Ti5Mo3 in Pmm2 by PET-OMAD-S (machine-learned potential) => volume per atom 15.9 Å³ per atom
intermetallic Ir4Al2InSn3 in Pm by HISS => volume per atom 17.8 Å³ per atom
BiAl2SbO8 in Cmmm by DFT (r2SCAN) => volume per atom 10.7 Å³ per atom
Gd2BiO2 (gadolinium bismuth oxide) in I4/mmm by DFT (r2SCAN) => volume per atom 20.8 Å³ per atom
Ca2SrBaSb2O in Imm2 by MACE-MPA-0 (machine-learned potential) => volume per atom 30.0 Å³ per atom
Pt5CdSi in P4/mmm by DFT (r2SCAN) => volume per atom 15.9 Å³ per atom
intermetallic CrRu2Be in Fm-3m by MACE-MPA-0 (machine-learned potential) => volume per atom 11.8 Å³ per atom
intermetallic IrGaAl4 in I41/amd by DFT (r2SCAN) => volume per atom 17.5 Å³ per atom
ordered MgGa0.5Al1.5O4 in R3m by hybrid DFT (HSE06) => volume per atom 9.5 Å³ per atom
intermetallic Rh2Co3Ni in C2/m by DFT (r2SCAN) (remark: doubtful) => volume per atom 12.0 Å³ per atom
ordered Sc0.6Ga0.2Al0.2N in Imm2 by DFT (r2SCAN) => volume per atom 10.5 Å³ per atom
silver aluminum selenide in R-3m by r2SCAN-L => volume per atom 23.3 Å³ per atom [expt.: AgAlSe2 (I-42d): volume 23.83 Å³/atom (diffraction)]
intermetallic Ca4CdAg3 in Im-3m by DFT (r2SCAN) => volume per atom 25.7 Å³ per atom
NbW3Co8 in P-4m2 by DFT (r2SCAN) => volume per atom 12.5 Å³ per atom
ordered Sn0.4Ge0.6Te in Cm by DFT (PBEsol) => volume per atom 28.1 Å³ per atom
Ge2SbAsF10 in P1 by r2SCAN+rVV10 => volume per atom 15.2 Å³ per atom
Sc6PtSeS in P-6 by HSEsol => volume per atom 19.1 Å³ per atom
La2InGaO6 in P21/c by DFT (r2SCAN) => volume per atom 13.0 Å³ per atom
BiIn4Ag2SbTe4 in C222 by PET-OMat-S (machine-learned potential) => volume per atom 36.2 Å³ per atom
intermetallic HfV3 in Fm-3m by DFT (r2SCAN) => volume per atom 15.3 Å³ per atom
Sr2In3Bi2 in C2/m by DFT (r2SCAN) => volume per atom 32.3 Å³ per atom
Rb2NaRuF6 in Fm-3m by DFT (r2SCAN) => volume per atom 15.3 Å³ per atom
ordered W0.2Mo0.8S2 in Cm by r2SCAN+D3(BJ) => volume per atom 17.9 Å³ per atom
Mg2SSe in Pmn21 by PET-OMat-S (machine-learned potential) => volume per atom 25.0 Å³ per atom
ZnAg2GeSe4 in Fmm2 by DFT (r2SCAN) => volume per atom 24.8 Å³ per atom
Ti3Te (titanium telluride) in Pm-3m by PET-OMat-S (machine-learned potential) => volume per atom 17.8 Å³ per atom
Zr2VSe6 (zirconium vanadium selenide) in C2/m by rVV10 => volume per atom 25.0 Å³ per atom
intermetallic MgMnAu2 in Fm-3m by DFT (r2SCAN) => volume per atom 16.9 Å³ per atom
ordered Hf0.5Zr0.5S2 in C2/m by rVV10 => volume per atom 22.9 Å³ per atom
ordered In0.4Ga0.4Al0.2Sb in I-4m2 by PET-OMat-S+D3(BJ) (machine-learned potential) => volume per atom 31.2 Å³ per atom
CaIrRu in Imma by DFT (PBEsol) => volume per atom 17.3 Å³ per atom
CaLa2HfO6 (calcium lanthanum hafnium oxide) in P21/c by SevenNet-l3i5 (machine-learned potential) => volume per atom 14.7 Å³ per atom